DFT results

Q: What does WC give for cubic perovskite SrNbO3 (Pm-3m) (+1.2% biaxial strain in the (001) plane) (remark: doubtful: the k-mesh, or the interpolation on it, may be too coarse)?
A: The density of states at the Fermi energy is 0.256 states/eV per atom.

Q: What does BLYP give for Ruddlesden-Popper barium orthostannate?
A: The cell volume per atom is 18 Å^3/atom.
In experiments on it, the volume is 16.17 Å³/atom (diffraction).

Q: What does GGA-PBE give for ordered CdS0.5Se0.5 (P3m1, no. 156)?
A: The Hill-averaged shear modulus GH is 15.62 GPa, the Hill-averaged Young's modulus is 42.34 GPa, the single-crystal elastic constant C11 is 70.81 GPa, the single-crystal elastic constant C12 is 40.43 GPa and the single-crystal elastic constant C13 is 34.14 GPa.

Task: estimate the GGA-PBE result for ferrous selenide (Fm-3m, no. 225) (remark: not the ground state).
Answer: K0 65 GPa
In the lab, FeSe (P4/nmm) shows a bulk modulus of 31 GPa (high-resolution neutron powder diffraction).

Task: estimate the GGA-PBE result for TlO4Cl (F-43m) (+2.25% biaxial strain in the (110) plane, other dimensions held).
Answer: average nearest-neighbor distance ⟨dNN⟩ 1.758 Å, smallest first-neighbour distance of oxygen 1.468 Å and longest O bond length in the first coordination shell 1.469 Å

Task: estimate the GGA-PBE result for ZrMo2O8 (C2/c) (+3% biaxial strain in the (010) plane) (remark: doubtful).
Answer: direction-averaged hole mass mh (harmonic mean) 2.187 m_e and energy difference ΔE with respect to the unstrained lattice 12.07 meV per atom

Q: What does DFT-LDA give for beta′-AgCd?
A: The electronic density of states near the Fermi level (within about 0.2 eV) is 0.243 states/eV per atom, the mean carrier speed at the Fermi energy is 14.78 10⁵ m/s, the unscreened plasma energy averaged over polarisation directions is 9.352 eV and the mean ρ0 × λ over crystal directions is 8.770 10⁻¹⁶ Ω m².

Q: What does DFT-LDA give for Na2Mn2CS (P4mm, no. 99)?
A: The E_form is -0.2 eV per atom.

Task: estimate the r²SCAN result for W2TeO9 (P4/mmm, no. 123) (+2% biaxial strain in the (001) plane).
Answer: avg. in-plane stress (+ = tension) 11.94 GPa

Q: What does GGA-PBEsol give for PbAl2HfO6 (P4/mmm, no. 123) (at 2 GPa)?
A: The relative change in volume ΔV/V0 is -0.931 %.

Q: What does r²SCAN give for CrAl3 (Pm-3m, no. 221)?
A: The cell volume per atom is 15 Å^3/atom.

Q: What does PET-OMAD-S+D3(BJ) (machine-learned potential) give for rhombohedral perovskite lanthanum gallate (+1.2% biaxial strain in the (0001) plane)?
A: The softest optical mode frequency at q = 0 (negative if unstable) is 67.19 cm^-1.

Task: estimate the GLLB-SC result for SnSi2O6 (C2, no. 5) (at 16 GPa) (remark: doubtful).
Answer: direction-averaged hole mass mh (harmonic mean) 1.658 m_e

Task: estimate the DFT-LDA result for AgPO2H2 (C2/m, no. 12).
Answer: direction-averaged hole mass mh (harmonic mean) 1.159 m_e

Q: What does DFT-LDA give for a 2D sheet of calcium chloride (+2.4% biaxial strain in its plane)?
A: The theoretical VBM–CBM gap is 5.6 eV.

Task: estimate the GGA-PBEsol result for HgZnSeTe (P3m1) (+3% biaxial strain in the (11-20) plane).
Answer: unit-cell parameter a 4.379 Å, lattice constant c 7.272 Å, crystallographic density Dx 6.689 g/cm^3, average nearest-neighbor distance ⟨dNN⟩ 2.575 Å, smallest first-neighbour distance of zinc 2.477 Å and longest Zn bond length in the first coordination shell 2.681 Å

Q: What does SevenNet-l3i5 (machine-learned potential) give for Bi2AlFeO6 (R3)?
A: The Hill-averaged shear modulus GH is 56.96 GPa, the Hill-averaged Young's modulus is 144.2 GPa, the single-crystal elastic constant C11 is 222.8 GPa, the single-crystal elastic constant C12 is 98.57 GPa, the single-crystal elastic constant C13 is 37.86 GPa and the single-crystal elastic constant C33 is 159.4 GPa.

Q: What does MACE-MPA-0 (machine-learned potential) give for ordered Hg0.5Cd0.5S0.5Te0.5 (P3m1, no. 156)?
A: The Hill-averaged shear modulus GH is 12.90 GPa, the Hill-averaged Young's modulus is 34.79 GPa, the single-crystal elastic constant C11 is 56.99 GPa, the single-crystal elastic constant C12 is 32.29 GPa, the single-crystal elastic constant C13 is 25.42 GPa and the single-crystal elastic constant C33 is 63.86 GPa.

Q: What does SevenNet-l3i5 (machine-learned potential) give for MgMnTe2 (Cm, no. 8) (+0.75% uniaxial strain along [001])?
A: The cell volume per atom is 34 Å^3/atom.

Task: estimate the GGA-PBEsol result for AlBN2 (P3m1, no. 156) (-1.5% biaxial strain in the (0001) plane).
Answer: cell volume per atom 8 Å^3/atom

Task: estimate the GGA-PBEsol result for NaCl-type yttrium monophosphide.
Answer: electronic density of states near the Fermi level (within about 0.2 eV) 0.114 states/eV per atom, unscreened plasma energy averaged over polarisation directions 2.429 eV and mean ρ0 × λ over crystal directions 57.73 10⁻¹⁶ Ω m²

Q: What does PBE+D3(BJ) give for AgAlO2 (P63/mmc) (+0.5% biaxial strain in the (0001) plane)?
A: The conduction-band effective mass is 0.46 m_e.

Task: estimate the GGA-PBE result for TiMoN2 (P-3m1, no. 164) (+1% biaxial strain in the (0001) plane).
Answer: mean carrier speed at the Fermi energy 3.246 10⁵ m/s, energy difference ΔE with respect to the unstrained lattice 3.742 meV per atom and avg. in-plane stress (+ = tension) 5.907 GPa

Q: What does GGA-PBEsol give for MgCuO2 (R-3m)?
A: The cell volume per atom is 9 Å^3/atom.